Computed values

We ran GGA-PBEsol on InCuS₂ (P3m1) and found that its bulk modulus B0 is 85 GPa. When InCuS2 (chalcopyrite, I-42d) is measured, the bulk modulus is 71.1 GPa.
When Li₂AuSn (F-43m) (at 4 GPa) is calculated with GGA-PBEsol, the bulk modulus B0 is 86 GPa.
We ran PET-OMAD-S (machine-learned potential) on MgTiB₄ (Pmmm) and found that its bulk modulus B0 is 175 GPa.
We ran PET-OMat-S (machine-learned potential) on Al₃PN₂ (Cmc2₁) and found that its bulk modulus B0 is 142 GPa.
When CsCl-type LiAg is calculated with PET-OMAD-S (machine-learned potential), the bulk modulus B0 is 48 GPa.
We ran GGA-PBEsol on Li₃Ca (Pm-3m) and found that its bulk modulus B0 is 15 GPa.
When Hf₂CuAl (P4/mmm) is calculated with r²SCAN, the bulk modulus B0 is 125 GPa.
When NiRhAl₂ (P4/mmm) is calculated with GGA-PBEsol, the bulk modulus B0 is 190 GPa.
We ran r²SCAN on TiMoN₂ (P-6m2) and found that its bulk modulus B0 is 325 GPa.
When Zr₃TiC₄ (Pm-3m) is calculated with GGA-PBEsol, the bulk modulus B0 is 238 GPa.
When ZnO (F-43m) (-4.5% uniaxial strain along [111]) is calculated with GGA-PBEsol, the bulk modulus B0 is 154 GPa. In experiments on unstrained ZnO (P63mc), the bulk modulus is 143 GPa.
When TiTaNbC3 (I4mm) is calculated with MACE-MPA-0 (machine-learned potential), the bulk modulus B0 is 323 GPa.
When Ba₇Sr (Fm-3m) is calculated with GGA-PBEsol, the bulk modulus B0 is 9 GPa.
We ran GGA-PBEsol on Ba₂Mg₄SbAs₃ (Cm) and found that its bulk modulus B0 is 46 GPa.
We ran GGA-PBEsol on Ir2CuAl (P3m1) and found that its bulk modulus B0 is 240 GPa.
We ran LDA on GaB2As2Sb (I-4m2) and found that its bulk modulus B0 is 105 GPa.
We ran PET-OMat-S (machine-learned potential) on GaAlAs₂ (P-4m2) (on the lattice of GaAlP2) and found that its bulk modulus B0 is 107 GPa.
We ran PET-OMAD-S (machine-learned potential) on B1 CdO and found that its bulk modulus B0 is 138 GPa. Experiment gives it a bulk modulus of 147 GPa (powder, high-pressure X-ray diffraction).
We ran GGA-PBEsol on HfSiC2 (P3m1) (-1.6% uniaxial strain along [1-100]) and found that its bulk modulus B0 is 175 GPa.
When LaSe (Fm-3m) (on the lattice of LaS) is calculated with GGA-PBE, the bulk modulus B0 is 112 GPa. Experimentally, unstrained LaSe (Fm-3m) has a bulk modulus of 74 GPa (powder, synchrotron X-ray diffraction in a diamond anvil cell).
When hcp Mg (P63/mmc) is calculated with LDA, the bulk modulus B0 is 40 GPa. In the lab, it shows a bulk modulus of 32.5 GPa (hcp, powder, 300 K, in situ X-ray diffraction under pressure).
When ZnCdTe₂ (P-4m2) is calculated with GGA-PBEsol, the bulk modulus B0 is 46 GPa.
When 2H-CuAlO₂ (P6₃/mmc) is calculated with GGA-PBEsol, the bulk modulus B0 is 184 GPa. Experimentally, CuAlO2 (R-3m) has a bulk modulus of 200 GPa (high-pressure X-ray diffraction).
We ran GGA-PBEsol on TaSiC₂ (P3m1) and found that its bulk modulus B0 is 208 GPa.